Simulation summary

Q: What does GGA-PBEsol give for ScAgO2 (P63/mmc) (-0.5% biaxial strain in the (0001) plane)?
A: The calculated smallest valence-to-conduction band gap at the same k-point is 2.682 eV.

Task: estimate the r2SCAN0 result for MgCd2STe2 (C2) (remark: doubtful).
Answer: calculated smallest valence-to-conduction band gap at the same k-point 2.159 eV

Q: What does HSE03 give for Ga2Al3As5 (Cm)?
A: The calculated smallest valence-to-conduction band gap at the same k-point is 1.984 eV, the directionally averaged hole effective mass (harmonic mean) is 0.205 m_e, the G_VRH is 44.98 GPa, the Young's modulus (Voigt–Reuss–Hill average) is 112.0 GPa, the Poisson's ratio ν_H in the Hill approximation is 0.245 and the empirically predicted hardness H_V is 6.792 GPa.

Task: estimate the HSE result for MgZnO2 (I41/amd).
Answer: calculated smallest valence-to-conduction band gap at the same k-point 4.870 eV
In the lab, MgZnO2 (alloy, P63mc) shows a band gap of 4.5 eV (film).

Task: estimate the GGA-PBEsol result for RbKSc2S4 (P-6m2).
Answer: calculated smallest valence-to-conduction band gap at the same k-point 2.489 eV

Q: What does vdW-DF-cx give for OsSbS (P2_1/c)?
A: The calculated smallest valence-to-conduction band gap at the same k-point is 1.285 eV.
In the lab, OsSbS (P21/c) shows a band gap of 1.2 eV (thermal gap, from data above 700 K, resistivity vs temperature).

Q: What does DSH give for ZnSiN2 (R3m) (P = 2.5 GPa)?
A: The calculated smallest valence-to-conduction band gap at the same k-point is 2.362 eV.

Task: estimate the r2SCAN+rVV10 result for PtS6F2 (C2/m) (on the lattice of NiS6F2).
Answer: calculated smallest valence-to-conduction band gap at the same k-point 1.879 eV

Q: What does GGA-PBEsol give for YBS3 (C2/m) ((001) in-plane biaxial strain of +1.5%)?
A: The calculated smallest valence-to-conduction band gap at the same k-point is 1.396 eV.

Q: What does HSE give for HfZrGe2O8 (I-4m2) ((100) in-plane biaxial strain of -0.8%)?
A: The calculated smallest valence-to-conduction band gap at the same k-point is 6.430 eV.

Q: What does HSE give for ZrRuCoAl (F-43m)?
A: The calculated smallest valence-to-conduction band gap at the same k-point is 0.631 eV, the G_VRH is 125.9 GPa, the Young's modulus (Voigt–Reuss–Hill average) is 312.0 GPa, the elastic stiffness constant C11 is 369.6 GPa, the elastic stiffness constant C12 is 113.9 GPa and the elastic stiffness constant C44 is 124.6 GPa.

Q: What does HSE give for Li10N3Br (P-6m2) ((0001) in-plane biaxial strain of +1%)?
A: The calculated smallest valence-to-conduction band gap at the same k-point is 2.820 eV, the E(ε) − E(0) is 0.754 meV/atom and the mean biaxial stress (tension positive) is 1.212 GPa.

Task: estimate the WC result for Sr2SeTe (R-3m).
Answer: calculated smallest valence-to-conduction band gap at the same k-point 2.351 eV

Task: estimate the rev-vdW-DF2 result for NbVO5 (Pmn2_1).
Answer: calculated smallest valence-to-conduction band gap at the same k-point 2.046 eV

Q: What does HSE give for Ba4Se2BrCl3 (Cm) (on the lattice of Sr4Se2BrCl3)?
A: The calculated smallest valence-to-conduction band gap at the same k-point is 3.894 eV.

Task: estimate the HSE result for chalcostibite CuSbS2 (Pnma) (at 4 GPa).
Answer: calculated smallest valence-to-conduction band gap at the same k-point 1.818 eV
In the lab, CuSbS2 (Pnma) at ambient pressure shows a smallest direct gap of 1.6 eV (300 K, optical absorption).